Task: estimate the PET-MAD-S 1.6 (machine-learned potential) result for RbBaHgBi (F-43m).
Answer: volume 39.5 Å³/atom

Task: estimate the MEAM (force field) result for cubic Pt7Cu (Fm-3m) (+2% biaxial strain in the (001) plane).
Answer: volume 14.9 Å³/atom
In experiments on unstrained Pt7Cu (Fm-3m), the volume is 14.77 Å³/atom (diffraction).